Computed values

CaGa<sub>2</sub>Se<sub>2</sub>Te<sub>2</sub> [Cccm, #66], (001) biaxial strain, ε = +1.2%
functional: PBEsol
volume: 28.0 Å³/atom

Y<sub>3</sub>TaSe<sub>7</sub> [Cmcm, #63]
functional: r²SCAN-L
remark: doubtful: it includes the strain energy of another functional's geometry
formation energy: -1.54 eV/atom

La<sub>4</sub>Ge<sub>2</sub>SSe [Cmmm, #65], at 1 GPa
functional: MS-B86bl
density of states within about 0.2 eV of the Fermi level: 0.261 states/eV per atom

In<sub>2</sub>S<sub>3</sub> [R-3m, #166]
functional: PBEsol
calculated smallest direct gap: 0.991 eV
experiment: In2S3 (β, I41/amd): smallest direct gap 2.03 eV (300 K, optical)

VTe [Cmcm, #63], +2% (001) biaxial strain, out-of-plane dimension fixed
functional: PBEsol
calculated band gap: 0.00 eV

h-BN [P6<sub>3</sub>/mmc, #194], (0001) biaxial strain, ε = -1.5%
functional: GFN1-xTB (tight binding)
volume: 9.0 Å³/atom
experiment: unstrained BN (P63/mmc): volume 9.04 Å³/atom (diffraction)

Bi2O2S [Pnnm], +0.5% biaxial strain in the (100) plane
functional: r²SCANh
calculated band gap: 1.74 eV

BaRhSO6 [P312]
functional: AM05
remark: doubtful: the cells may differ in a second way, such as a distortion that only some of them made, so their differences needn't come from the stated change
calculated band gap: 0.00 eV

Sr<sub>2</sub>Au<sub>6</sub>In [Fm-3m, #225]
functional: TPSS
remark: doubtful: it includes the strain energy of another functional's geometry
formation energy: -0.44 eV/atom

Sc4C3 [I-43d], -2.4% biaxial strain in the (110) plane, other dimensions held
functional: PBEsol
energy relative to the unstrained cell: 15.36 meV/atom
mean in-plane stress, positive in tension: -8.220 GPa

Cu6Pd2Sn3Sb [Pmm2]
functional: HSE06
volume: 17.6 Å³/atom

AuAlGeSe<sub>4</sub> [I-4, #82]
functional: r2SCAN
mean electron effective mass: 0.16 m_e

Mg<sub>4</sub>La<sub>2</sub>PtLi [Amm2, #38]
functional: AM05
calculated band gap: 0.00 eV

NbRuCoTi [F-43m, #216]
functional: MS-PBEl
remark: not the ground state
formation energy: -0.44 eV/atom

Ga<sub>4</sub>AsSb<sub>3</sub> [I-42m, #121]
functional: PBEsol
elastic constant C44: 41.44 GPa
Poisson's ratio (Hill average): 0.256
Vickers hardness (empirical estimate): 4.943 GPa
longitudinal speed of sound in a polycrystal: 4.257 km/s
transverse speed of sound in a polycrystal: 2.437 km/s
elastic Debye temperature: 268.4 K

BaIrAlO<sub>6</sub> [P-31c, #163]
functional: MS2
remark: doubtful: it includes the strain energy of another functional's geometry
formation energy: -1.90 eV/atom

cubic perovskite SrFeO<sub>3</sub> [Pm-3m, #221], (001) biaxial strain, ε = +2%
functional: r2SCAN
volume: 11.6 Å³/atom

Na5H4F [R-3m]
functional: HSE06
calculated smallest direct gap: 5.427 eV

TaMoS<sub>2</sub>Se<sub>2</sub>, two-dimensional structure, +4% uniaxial strain along the shortest lattice vector
functional: r2SCAN
density of states within about 0.2 eV of the Fermi level: 0.418 states/eV per atom
energy relative to the unstrained cell: 16.30 meV/atom
uniaxial stress, positive in tension: 3.890 N/m

monoclinic CaO8P2Ti [C2/m]
functional: r2SCAN
remark: doubtful
hole mass (harmonic mean over directions): 3.517 m_e

Co2NiSi2 [P3m1]
functional: BEEF-vdW
remark: doubtful: it includes the strain energy of another functional's geometry
formation energy: -0.04 eV/atom

Co<sub>4</sub>Pd<sub>3</sub> [C2/m, #12], treated as non-magnetic
functional: r2SCAN
remark: doubtful: it includes the strain energy of another functional's geometry
energy relative to the ferromagnetic start: 716.3 meV per Co atom

Ru<sub>2</sub>Co<sub>11</sub>NiZn<sub>2</sub> [I4/mmm, #139], +2% (001) biaxial strain, out-of-plane dimension fixed
functional: PBEsol
density of states within about 0.4 eV of the Fermi level: 1.579 states/eV per atom
spin polarisation near the Fermi level: -29.53 %
largest spin moment on one atom: 1.584 μB
mean in-plane stress, positive in tension: 8.499 GPa

YGaSnSi [P4/mmm, #123], (110) biaxial strain, ε = +1%
functional: SG4
volume: 20.6 Å³/atom